{"formula": "PbHg3ZnS5", "sg": "R3m", "case": "on the lattice of CdHg3ZnS5", "xc": "r2SCAN", "remark": "without LO-TO splitting", "highest-frequency Γ mode without LO–TO splitting [cm^-1]": 351}
{"formula": "monoclinic Lu2 O7 Zr2", "sg": "C2/m", "xc": "r2SCAN", "electron band mass [m_0]": 0.50}
{"formula": "InGa3SbAs3", "sg": "Pm", "xc": "r²SCAN+rVV10", "calculated band gap [eV]": 0.00}
{"formula": "tetragonal Ag1 Cd2 Fe1", "sg": "P4/mmm", "case": "+2% isotropic strain within the (001) plane", "xc": "r²SCAN-L", "net magnetic moment μ [μ_B/atom]": 0.65}
{"formula": "K2Li4LaAcAs4", "sg": "C2/m", "case": "-0.5% biaxial strain in the (001) plane", "xc": "r2SCAN", "remark": "without LO-TO splitting", "highest-frequency Γ mode without LO–TO splitting [cm^-1]": 385}
{"formula": "In2Al5Sb4As3", "sg": "R3m", "case": "at 2 GPa", "xc": "PBEsol", "lowest optical-branch frequency at the BZ center (negative for an imaginary mode) [cm^-1]": 25.47}
{"formula": "cubic Ba3 In1 O1", "sg": "Pm-3m", "case": "+3% (001) biaxial strain, out-of-plane dimension fixed", "xc": "PBEsol", "remark": "doubtful", "total energy per atom referenced to zero strain [meV per atom]": 13.23}
{"formula": "hexagonal Ge1 Hf2 N1", "sg": "P63/mmc", "xc": "HSE12s", "calculated band gap [eV]": 0.00}
{"formula": "rhombohedral BaTiS3 (barium titanium trisulfide)", "sg": "R-3c", "lab value": "BaTiS3 (quasi-1D hexagonal, P63cm): band gap = 0.35 eV (polarised infrared transmission)", "xc": "r²SCANh", "calculated band gap [eV]": 0.74}
{"formula": "monoclinic Lu1 O2", "sg": "C2/m", "xc": "PBEsol", "static dielectric constant": 11.0}
{"formula": "rhombohedral Hf2 W3", "sg": "R-3m", "xc": "r²SCAN+SOC", "DOS near EF (about ±0.2 eV) [states/eV per atom]": 0.888}
{"formula": "rhombohedral S1 Te1 W1", "sg": "R3m", "case": "-0.5% isotropic strain within the (0001) plane", "xc": "HSE06+D3(BJ)", "calculated band gap [eV]": 1.09}
{"formula": "rhombohedral Ni3 Sr1", "sg": "R-3m", "xc": "PBEsol", "remark": "without LO-TO splitting", "highest-frequency Γ mode without LO–TO splitting [cm^-1]": 290}
{"formula": "cubic MnAl (manganese aluminum)", "sg": "Pm-3m", "case": "+1.6% (110) biaxial strain, out-of-plane dimension fixed", "xc": "PBEsol", "calculated band gap [eV]": 0.00}
{"formula": "tetragonal K1 Li1 Rb1 Te4 V1", "sg": "I-4", "xc": "r²SCANh", "calculated band gap [eV]": 1.43}
{"formula": "orthorhombic ordered Hf0.5Ti0.5SiO4", "sg": "C222", "case": "uniaxial [010] strain of -2.25%", "xc": "r²SCAN+D3(BJ)-ATM", "calculated band gap [eV]": 2.82}
{"formula": "orthorhombic CuSiO3 (copper(II) metasilicate)", "sg": "Pmma", "case": "uniaxial [010] strain of +1.5%", "lab value": "unstrained CuSiO3 (dehydrated dioptase, R-3): band gap = 3.52 eV (powder, 300 K, UV-VIS reflectance)", "xc": "LC-ωPBE", "remark": "not the ground state", "calculated band gap [eV]": 9.01}
{"formula": "tetragonal Ca1 Pt3 Y2", "sg": "P4/mmm", "case": "lattice parameters set to CaSc2Pt3 values", "xc": "r2SCAN", "phonon contribution to the basal-plane electrical resistivity at 300 K [micro-ohm cm]": 6.512, "ρc (phonon-limited, 300 K) [micro-ohm cm]": 6.437, "λe-ph": 0.229, "300 K electron mean free path [nm]": 16.01}
{"formula": "tetragonal Cu1 Hf1 Zr1", "sg": "P4/mmm", "case": "lattice parameters set to HfTiCu values", "xc": "PBEsol", "DOS near EF (about ±0.2 eV) [states/eV per atom]": 0.512, "direction-averaged ωp [eV]": 4.184, "ωp (basal plane) [eV]": 4.348, "c-axis unscreened plasma energy [eV]": 3.836, "⟨ρλ⟩ (orientational average) [10⁻¹⁶ Ω m²]": 14.41, "bulk resistivity × MFP, basal plane [10⁻¹⁶ Ω m²]": 12.81}
{"formula": "tetragonal Al1 B4 N5", "sg": "I-4", "case": "+3% isotropic strain within the (001) plane", "xc": "DSH", "calculated Eg (direct) [eV]": 7.156}
{"formula": "rhombohedral Au1 Bi1 S2", "sg": "R-3m", "case": "+1.5% isotropic strain within the (0001) plane", "xc": "PBEsol", "total energy per atom referenced to zero strain [meV per atom]": 1.726, "direction-averaged in-plane stress σip (positive for tension) [GPa]": 0.651}
{"formula": "YAuNi", "sg": "Imma", "xc": "LDA (VWN)", "DOS near EF (about ±0.2 eV) [states/eV per atom]": 0.626}
{"formula": "orthorhombic C3 Ge7", "sg": "Imm2", "xc": "PET-OMat-S (machine-learned potential)", "remark": "without LO-TO splitting", "highest-frequency Γ mode without LO–TO splitting [cm^-1]": 581}
{"formula": "monoclinic ordered SnS0.4Te0.6", "sg": "Cm", "case": "-1% isotropic strain within the (001) plane", "xc": "PBEsol", "calculated band gap [eV]": 0.00}
{"formula": "WVMo2S8", "sg": "P-6m2", "case": "on the lattice of WHfMo2S8", "xc": "rVV10", "calculated band gap [eV]": 0.00}
{"formula": "cubic O12 Pb1 Sr4 Zr3", "sg": "Im-3m", "case": "lattice parameters set to Ba4Zr3PbO12 values", "xc": "evGW0@PBEsol", "calculated Eg (direct) [eV]": 3.706}
{"formula": "trigonal ordered Ga2.5Al1.5N3As", "sg": "P3m1", "xc": "PBEsol", "volume per atom [Å³/atom]": 13.4}
{"formula": "Ba2FeAuN", "sg": "P4/mmm", "xc": "PBEsol", "speed of sound (shear waves, polycrystal) [km/s]": 1.989, "ΘD (elastic) [K]": 233.6}
{"formula": "manganese aluminium boride MAB phase", "sg": "Cmmm", "xc": "r2SCAN", "lowest optical-branch frequency at the BZ center (negative for an imaginary mode) [cm^-1]": 218.9}
{"formula": "trigonal Al2 Fe7", "sg": "P-3m1", "xc": "PBEsol+SOC", "net magnetic moment μ [μ_B/atom]": 1.69}
{"formula": "rhombohedral ordered AlP0.2As0.2Sb0.6", "sg": "R3m", "xc": "vdW-DF-cx", "electron band mass [m_0]": 0.14}
{"formula": "D022 NbPd3", "sg": "I4/mmm", "case": "-1.5% biaxial strain in the (110) plane", "lab value": "unstrained NbPd3 (I4/mmm): a = 3.895, c = 7.913 Å (diffraction)", "xc": "r2SCAN", "a [Å]": 3.898, "c-axis length [Å]": 7.907, "ρ_calc [g/cm³]": 11.40, "average nearest-neighbor distance [Å]": 2.717, "minimum first-shell distance around Nb [Å]": 2.717, "longest Nb bond length in the first coordination shell [Å]": 2.795}